Computed values

Compound; Space group; expt.; Method; Remark; Result
IrTa3Sb12O32; P1; -; r²SCAN; the magnetic order is undecided; magnetic moment 0.04 μB per atom
monoclinic BiB3O6; #5; volume 11.13 Å³/atom (diffraction); r2SCAN+rVV10; -; volume 10.8 Å³ per atom